First-principles data

## ScCo$_{4}$Au [F$\bar{4}$3m]
PBEsol results
remark: doubtful
density of states within about 0.2 eV of the Fermi energy: 1.299 states/eV per atom

## Na$_{2}$SrPbI$_{6}$ [R3]
MVS results
electron effective mass m*: 1.41 m₀

## B1 MgO, uniaxial [001] strain of +1%
GW (G0W0 from HSE06) results
calculated band gap: 8.10 eV
measured: unstrained MgO (Fm-3m): band gap = 7.7 eV (direct, optical)

## GaAl$_{4}$As$_{4}$Sb [Imm2]
evGW0@r²SCAN results
calculated band gap: 1.78 eV

## Li2ScRhO4 [P2/m]
SevenNet-l3i5 (machine-learned potential) results
mean atomic volume: 9.9 Å3/atom

## YNbO$_{4}$ [P2/c]
HSEsol+SOC results
transverse acoustic velocity v$_{T}$ in polycrystalline form: 3.682 km s⁻¹
θ$_{D}$ from the mean sound velocity: 537.2 K

## K3Ta2AsO9 [P-3m1]
r2SCAN results
remark: doubtful
hole eff. mass (directional harmonic avg.): 1.388 m₀

## In$_{2}$Si$_{2}$S$_{3}$O$_{3}$ [P1], uniaxial [001] strain of -2%
r2SCAN results
lowest zone-center optical phonon frequency (negative if imaginary): 61.75 cm⁻¹

## SnGeC$_{4}$ [P3m1]
PBEsol results
ρ: 6.119 g/cm³
average nearest-neighbour interatomic distance: 1.806 angstrom
lattice parameter a: 2.777 angstrom
length of lattice vector c: 19.45 angstrom
mean C-site bond distance (CN = 4): 1.784 angstrom

## CrGeF$_{6}$ [P$\bar{1}$], in the CuGeF$_{6}$ lattice
r2SCAN results
highest spin magnetic moment among all atomic sites: 3.343 Bohr magnetons

## Ca2ZnNi2 [C2/m]
r²SCAN-L results
density of states within about 0.4 eV of the Fermi energy: 0.549 states/eV per atom

## Sc$_{3}$ZnC [Pm$\bar{3}$m]
LDA results
mean atomic volume: 17.2 Å3/atom

## Cd$_{2}$SnS$_{2}$Te [P3m1]
PET-MAD-S 1.6 (machine-learned potential) results
compression modulus: 56 GPa

## VPt [Pm$\bar{3}$m], in the VRu lattice
HSE06 results
highest spin magnetic moment among all atomic sites: 2.189 Bohr magnetons

## ScNb$_{3}$ [P6$_{3}$/mmc]
CHGNet 0.3.0 (machine-learned potential) results
mean atomic volume: 19.6 Å3/atom

## CdZn$_{3}$O$_{4}$ [R3m]
vdW-DF3-opt2 results
remark: doubtful: the gap is so narrow that the bands may be crossed or inverted
calculated band gap: 0.07 eV
measured: CdZn3O4 (alloy, P63mc): band gap = 2.46 eV (film, near-band-edge luminescence)